Simulation summary

ordered In$_{0.75}$Ga$_{0.25}$S [Cmmm]
functional: PET-MAD-S 1.6 (machine-learned potential)
remark: without LO-TO splitting
top zone-centre optical mode: 232 cm-1

Hf$_2$LaKO$_6$ [I$\bar{4}$2m]
functional: MACE-MPA-0 (machine-learned potential)
remark: without LO-TO splitting
top zone-centre optical mode: 749 cm-1

HfS2, sheet
functional: MS2
remark: without LO-TO splitting
top zone-centre optical mode: 329 cm-1

ordered Sn$_{0.25}$Si$_{0.75}$ [P$\bar{3}$m1], -1% (10$\bar{1}$0) biaxial strain
functional: PET-OMat-S (machine-learned potential)
remark: without LO-TO splitting
top zone-centre optical mode: 468 cm-1

ordered Ga$_{0.75}$Al$_{0.25}$ [P4/mmm]
functional: PBE
remark: without LO-TO splitting
top zone-centre optical mode: 220 cm-1

elemental silicon [C2/m], +3.6% [100] uniaxial strain, lateral dimensions fixed
functional: PET-MAD-S 1.6 (machine-learned potential)
remark: without LO-TO splitting
top zone-centre optical mode: 517 cm-1
measured: unstrained Si (diamond cubic, Fd-3m): highest zone-centre phonon = 520 cm⁻¹ (single crystal, micro-Raman)

BiSbBr6, sheet
functional: LDA
remark: without LO-TO splitting
top zone-centre optical mode: 207 cm-1

GeTe, sheet
functional: PBEsol
remark: without LO-TO splitting
top zone-centre optical mode: 196 cm-1

CdCl2, sheet, +3% uniaxial strain in its plane, at right angles to a shortest lattice vector
functional: LDA
remark: without LO-TO splitting
top zone-centre optical mode: 237 cm-1

VTa2N3 [P-6m2]
functional: PBE
remark: without LO-TO splitting
top zone-centre optical mode: 618 cm-1

PbSi$_5$C$_6$ [P3m1]
functional: GFN1-xTB (tight binding)
remark: without LO-TO splitting
top zone-centre optical mode: 871 cm-1

Na₅CoSO₂ [P4/mmm], (001) plane strained biaxially by -1%
functional: PBE
remark: without LO-TO splitting
top zone-centre optical mode: 726 cm-1

BiPb [Fm$\bar{3}$m]
functional: PET-OMat-S (machine-learned potential)
remark: without LO-TO splitting
top zone-centre optical mode: 59 cm-1

ordered Ta$_{0.5}$Nb$_{0.5}$C [P$\bar{6}$m2]
functional: PET-OMAD-S (machine-learned potential)
remark: without LO-TO splitting
top zone-centre optical mode: 675 cm-1

cubic LaAlO3 [Pm-3m]
functional: PET-MAD-S 1.6 (machine-learned potential)
remark: without LO-TO splitting
top zone-centre optical mode: 653 cm-1

indium(I) oxide [Pn$\bar{3}$m]
functional: PET-MAD-S 1.6 (machine-learned potential)
remark: without LO-TO splitting
top zone-centre optical mode: 374 cm-1

NiAs-type MnSe [P63/mmc], -0.5% uniaxial strain along [1-100]
functional: PBE
remark: without LO-TO splitting
top zone-centre optical mode: 195 cm-1

hcp copper [P6$_3$/mmc]
functional: PBE
remark: without LO-TO splitting
top zone-centre optical mode: 261 cm-1

potassium hexachloroniobate(V) [F$\bar{4}$3m]
functional: LDA
remark: without LO-TO splitting
top zone-centre optical mode: 380 cm-1

ordered InP$_{0.5}$As$_{0.5}$ [P$\bar{4}$m2]
functional: PBE+D3
remark: without LO-TO splitting
top zone-centre optical mode: 290 cm-1

ordered CdS$_{0.5}$Te$_{0.5}$ [P3m1], +3% (0001) biaxial strain
functional: PBEsol
remark: without LO-TO splitting
top zone-centre optical mode: 253 cm-1

Sc$_2$LaS$_4$Br [P4/mmm], sheared by +1.5% between the [001] and [100] axes
functional: PBEsol
remark: without LO-TO splitting
top zone-centre optical mode: 314 cm-1

Y6GaAlN8 [C2/m]
functional: PBEsol
remark: without LO-TO splitting
top zone-centre optical mode: 593 cm-1

2H-CuYO$_2$ [P6$_3$/mmc], at 6 GPa
functional: PBE
remark: without LO-TO splitting
top zone-centre optical mode: 740 cm-1

mercuric telluride [F$\bar{4}$3m], under uniaxial strain of -1.6% in the [110] direction
functional: Stillinger-Weber (force field)
remark: without LO-TO splitting
top zone-centre optical mode: 172 cm-1
measured: HgTe (zinc blende, F-43m): highest zone-centre phonon = 116 cm⁻¹ (film, 1.5 K, resonant Raman scattering)

Ni4GeSi3 [Pm]
functional: PET-OMat-S (machine-learned potential)
remark: without LO-TO splitting
top zone-centre optical mode: 393 cm-1

CdF2 [P42/mnm]
functional: r²SCAN
remark: without LO-TO splitting
top zone-centre optical mode: 463 cm-1
measured: CdF2 (Fm-3m): highest zone-centre phonon = 315 cm⁻¹ (300 K, Raman scattering)

BaKI$_2$Br [P4/mmm]
functional: PBEsol
remark: without LO-TO splitting
top zone-centre optical mode: 161 cm-1

ordered Sn$_{0.5}$Si$_{0.5}$O$_2$ [P6$_3$mc]
functional: SevenNet-l3i5 (machine-learned potential)
remark: without LO-TO splitting
top zone-centre optical mode: 1086 cm-1

HfSiC$_2$ [P3m1]
functional: PBEsol
remark: without LO-TO splitting
top zone-centre optical mode: 853 cm-1

TiW [Cmmm], -3% uniaxial strain along [010]
functional: PBE
remark: without LO-TO splitting
top zone-centre optical mode: 233 cm-1

CuNaSe [P4/nmm], +2.4% [110] uniaxial strain, lateral dimensions fixed
functional: RPBE
remark: without LO-TO splitting
top zone-centre optical mode: 177 cm-1